Computed values

Experimentally, Mg (P63/mmc) has a volume of 23.24 Å³/atom (diffraction). We ran DFT-PBEsol on hcp Mg [P63/mmc] and found that its V/N is 22.5 Å³ per atom.
We ran DFT-PBE on Cd4PbSe5 [Imm2, #44] and found that its V/N is 31.8 Å³ per atom.
We ran DFT-PBEsol on AuBiCuSn [P3m1, #156] and found that its V/N is 21.7 Å³ per atom.
Experiment gives BaO3Ti (P4mm) a volume of 12.85 Å³/atom (diffraction). When tetragonal BaO3Ti is calculated with r2SCAN+rVV10, the V/N is 12.8 Å³ per atom.
Experimentally, Mg2Cu (Fddd) has a volume of 18.22 Å³/atom (diffraction). We ran EAM (force field) on Mg2Cu [Fddd] (remark: doubtful: it relaxed to a cell whose proportions differ from the given one's by over 8%) and found that its V/N is 19.6 Å³ per atom.
When CdHgSTe [P3m1, #156] is calculated with DFT-PBE, the V/N is 31.4 Å³ per atom.
We ran DFT-r2SCAN on Cd3Cu8Mg [P-4m2, #115] and found that its V/N is 14.3 Å³ per atom.
We ran DFT-PBE on AgK3O8Se2 [P-3m1, #164] and found that its V/N is 17.3 Å³ per atom.
When In2PN [P-4m2] is calculated with MACE-MPA-0 (machine-learned potential), the V/N is 20.5 Å³ per atom.
When GeN4SnZn2 [Pc, #7] is calculated with DFT-PBE, the V/N is 12.8 Å³ per atom.
When NaLiSe2 [P3m1] is calculated with DFT-PBE, the V/N is 22.9 Å³ per atom.
When MgO6Si2Zn [R3, #146] is calculated with SevenNet-0 (machine-learned potential), the V/N is 9.2 Å³ per atom.